First-principles data

Task: estimate the DFT-HSE06 result for the Pb<sub>Al</sub> defect (4-fold site) in CaAgAl<sub>6</sub> (P4/mmm, tetragonal) (1 in 24).
Answer: density of states within about 0.4 eV of the Fermi energy 0.229 states/eV per atom

Task: estimate the DFT-PBEsol result for Ga5N2P2As (Imm2).
Answer: ΔH<sub>f</sub> -0.26 eV atom⁻¹

Task: estimate the PBEsol+DMFT result for the (100) surface of WCo2Ni (I-4m2) (3.5 Å film).
Answer: largest lasting magnetic moment of any d shell in the paramagnetic regime 1.228 Bohr magnetons, largest instantaneous d-shell magnetic moment 1.764 Bohr magnetons and effective mass enhancement 2.845

Q: What does HSE06+D3 give for TeSe<sub>2</sub> (R-3m, rhombohedral)?
A: The calculated bandgap is 0.52 eV.

Task: estimate the DFT-HSE06 result for a (11-20) slab of Hf<sub>4</sub>AuZnC<sub>2</sub> (P-6m2, hexagonal) (8.1 Å film).
Answer: calculated bandgap 0.00 eV

Task: estimate the DFT-HSE06 result for a (100)-oriented slab of BeTl<sub>2</sub>SiTe<sub>4</sub> (about 8 Å thick (on the ordered crystal's own axes), with S for the outermost Te).
Answer: calculated minimum direct energy gap 1.423 eV

Task: estimate the DFT-PBEsol result for the Vac<sub>S</sub><sup>×</sup> defect in NpS (Pm-3m, cubic) (32-atom cell).
Answer: density of states within about 0.4 eV of the Fermi energy 2.378 states/eV per atom, spin polarization P close to the Fermi level 81.54 %, net spin magnetization integrated over the cell 73.02 Bohr magnetons and largest atomic spin magnetic moment 3.802 Bohr magnetons

Task: estimate the BEEF-vdW result for the Ba<sub>i</sub><sup>×</sup> defect in Ba<sub>4</sub>CaAl<sub>5</sub>Sn (P-6m2, hexagonal) (33-atom cell).
Answer: density of states within about 0.4 eV of the Fermi energy 0.400 states/eV per atom

Task: estimate the DFT-PBEsol result for SrCa<sub>3</sub>Zn<sub>2</sub> (P4/mmm, tetragonal).
Answer: C33 43.28 GPa, C44 15.26 GPa, Poisson's ratio (Voigt–Reuss–Hill average) 0.216, longitudinal sound velocity v<sub>l</sub> (polycrystalline) 3.926 km s⁻¹, transverse acoustic velocity v<sub>T</sub> in polycrystalline form 2.363 km s⁻¹ and θ<sub>D</sub> from elastic constants 249.0 K

Task: estimate the PET-OMAD-S+D3(BJ) (machine-learned potential) result for the Ti<sub>In</sub> defect in In<sub>6</sub>GaN<sub>7</sub> (R-3, rhombohedral) (1 in 12).
Answer: substitution energy -3.29 eV

Q: What does DFT-r2SCAN give for a neutral Cu interstitial in MgPb7Se8 (P-1) (32-atom cell)?
A: The largest displacement of a host atom is 0.252 Å.

Q: What does DD-RSH-CAM give for the Ca<sub>Nb</sub> defect in rhombohedral LiNbO<sub>3</sub> (R3c, rhombohedral) (1 in 8) (remark: doubtful)?
A: The calculated largest energy gap near the Fermi level is 4.066 eV.
As measured, undoped LiNbO3 (R3c) has an optical gap of 3.83 eV (optical absorption).

Task: estimate the HSE06+D3 result for an isolated sheet of HfZrSnSe<sub>6</sub> (R3, rhombohedral) (1 layer).
Answer: calculated minimum direct energy gap 1.402 eV

Q: What does DFT-HSE06 give for the Lu<sub>La</sub> defect in LiLa<sub>2</sub>FeO<sub>6</sub> (R-3, rhombohedral) (25% Lu) (remark: not the ground state)?
A: The unit-cell parameter a is 5.435 Å, the c lattice constant is 12.93 Å, the average of the 9 shortest interatomic distances from the doping site is 2.523 Å and the volumetric strain based on volume per atom is -1.369 %.

Task: estimate the DFT-HSE06 result for the Se<sub>Mn</sub><sup>×</sup> defect in LiZrMn<sub>2</sub>Se<sub>6</sub> (P-3m1, trigonal) (30-atom cell).
Answer: density of states within about 0.4 eV of the Fermi energy 0.254 states/eV per atom, spin polarization P close to the Fermi level 96.67 %, net spin magnetization integrated over the cell 18 Bohr magnetons and largest atomic spin magnetic moment 4.161 Bohr magnetons

Task: estimate the HSE12 result for Bi substituting for As in Sc4AsSb3 (Cmmm) (1 in 4).
Answer: density of states within about 0.4 eV of the Fermi energy 0.106 states/eV per atom